compound & symmetry & method & volume [Å³/atom] & experiment \\
\hline
NaGaSiS4 & I222 & HSEsol & 22.7 & - \\
Li$_2$MnOS & No. 24 & r²SCAN & 13.3 & - \\
LaGaN$_2$ & No. 14 & GGA-PBE & 15.5 & - \\
sodium iridate & No. 71 & r²SCAN & 12.3 & - \\
MoTeSe & No. 160 & r²SCAN+rVV10 & 23.1 & - \\
K$_2$MgCrF$_6$ & No. 123 & HSE & 13.9 & - \\
Cs3IO2(IO3)2 & Cm & r²SCAN+rVV10 & 20.8 & - \\
YRe4B4 & P42/nmc & r²SCAN & 12.1 & - \\
lutetium sesquitelluride & No. 70 & r²SCAN & 33.3 & - \\
RbHfO2F & Pmma & r²SCAN+rVV10 & 14.6 & - \\
Fe$_3$ZnGe$_2$ & No. 191 & r²SCAN & 14.6 & - \\
Ba$_3$Ag$_2$AuBi$_3$ & No. 194 & r²SCAN & 33.3 & - \\
LaMnGa$_3$ & No. 107 & r²SCAN & 20.3 & - \\
(C4H8O2)(Br2) & C2/m & r²SCAN+D4 & 10.9 & - \\
GdCu$_2$BSe$_4$ & No. 152 & r²SCAN+rVV10 & 19.7 & - \\
lanthanum copper oxyselenide & No. 129 & HSE & 18.2 & volume 18.19 Å³/atom (diffraction) \\
LiMn$_2$AsO$_6$ & No. 1 & r²SCAN+U & 10.0 & - \\
CsCr$_3$OS$_4$ & No. 12 & r²SCAN & 21.1 & - \\
KZnSb & No. 194 & r²SCAN+rVV10 & 30.4 & volume 31.24 Å³/atom (diffraction) \\
Be$_2$Ga$_2$Te$_5$ & No. 5 & r²SCAN & 27.7 & - \\
NaLi(BF$_4$)$_2$ & No. 12 & r²SCAN & 11.2 & - \\
VRh$_2$Al$_2$ & No. 99 & GGA-PBE & 13.6 & - \\
SrSiF6 & R-3m & HSE & 11.9 & - \\
monoclinic hafnium dioxide & - & GGA-PBE & 11.8 & volume 11.53 Å³/atom (diffraction) \\